First-principles data

* AgCu2Sn in Pmn21, -0.5% biaxial strain in the (001) plane: PBEsol unit-cell edge length a 4.415 Å, length of lattice vector b 5.000 Å, c-axis lattice parameter 5.545 Å, D_calc 9.596 g/cm³, ⟨dNN⟩ 2.702 Å, shortest Cu–X distance (X in the first shell) 2.684 Å
* Mo4S7Se in P3m1, -1.5% biaxial strain in the (0001) plane: LDA directional harmonic mean hole mass ⟨1/mh*⟩⁻¹ 1.042 m₀
* Si2CO2 in I-4m2: PBE+D3(BJ) heat of formation -1.60 eV/atom
* ordered Ta0.5Nb0.5W in P2/m: WC density of states N(E) averaged over approximately EF ± 0.2 eV 0.680 states/eV per atom, average vF 5.941 10⁵ m/s
* ε-gallium monotelluride: rev-vdW-DF2 VRH shear modulus G 15.40 GPa, Young's modulus (Voigt–Reuss–Hill average) 38.22 GPa, C11 67.79 GPa, C12 20.05 GPa, C13 9.96 GPa
* CaTi2GeO6 in Fm-3m: PBEsol atomic volume 11.3 Å3/atom
* Ba2ZrTiO6 in P4mm: HSE06 theoretical band gap Eg 3.14 eV [observed: Ba2ZrTiO6 (alloy, Pm-3m): band gap 3.3 eV (diffuse reflectance)]
* Ag4CuNiSn2 in Pm, +2.4% biaxial strain in the (100) plane, other dimensions held: PBE density of states N(E) averaged over approximately EF ± 0.2 eV 0.371 states/eV per atom, E_strained − E_unstrained 10.63 meV atom⁻¹, mean biaxial stress (tension positive) 3.852 GPa
* hexagonal close-packed nickel: r²SCAN atomic volume 10.6 Å3/atom [observed: Ni (Fm-3m): volume 10.94 Å³/atom (diffraction)]
* diantimony trisulfide, freestanding sheet, +4.8% uniaxial strain along a shortest lattice vector: PBE E_strained − E_unstrained 12.84 meV atom⁻¹, uniaxial membrane stress (negative in compression) 3.177 N/m
* AgIn3As2Se2 in P-4m2: PBEsol theoretical band gap Eg 0.00 eV
* Ga3AlN4 in P-43m, +3% biaxial strain in the (110) plane: TASK theoretical lowest direct bandgap 3.153 eV [observed: Ga3AlN4 (alloy, P63mc): band gap 3.95 eV (film, 106 nm, 300 K, spectroscopic ellipsometry)]
* Hg2SSe in Pmm2, on the lattice of Pb2SSe: PBEsol ⟨dNN⟩ 2.529 Å, ⟨dNN⟩ (Hg site, 6-fold coordination) 3.071 Å
* molybdenum iron boride in P4/mbm, +2% uniaxial strain along [100], other dimensions held: PBE total magnetic moment per atom 0.38 μB/atom
* PbSnP2 in P3m1: PBE+D3(BJ) theoretical band gap Eg 0.46 eV
* Co3NiSi4 in R3, -2% biaxial strain in the (0001) plane: PET-OMAD-S (machine-learned potential) atomic volume 10.4 Å3/atom
* ordered NbAs0.25P0.75 in C2, -2% biaxial strain in the (001) plane: LDA maximum first-shell bond length around niobium 2.557 Å, out-of-plane strain ε⊥ for the (001) orientation 0.851 %
* MgZnHf2O6 in R3: r2SCAN+rVV10 atomic volume 11.4 Å3/atom
* ordered Sb2Se1.5S1.5 in Pmn21, -1.6% biaxial strain in the (010) plane: LDA atomic volume 24.4 Å3/atom
* ordered Hf0.5Zr0.5 in P-6m2: PBEsol bulk modulus B0 107 GPa
* ordered HgS0.5Te0.5 in P-4m2, +0.5% uniaxial strain along [001]: PBEsol0 theoretical band gap Eg 0.57 eV
* CoN in F-43m, -2.4% uniaxial strain along [111]: PET-OMAD-S (machine-learned potential) (remark: without LO-TO splitting) highest Γ-point phonon frequency 641 cm⁻¹
* Mg2PCl in R3m: PBE0@PBE theoretical lowest direct bandgap 1.727 eV
* zinc-blende hafnium(IV) carbide: r2SCAN+rVV10 bulk modulus B0 171 GPa [observed: HfC (Fm-3m): bulk modulus 241 GPa (298 K)]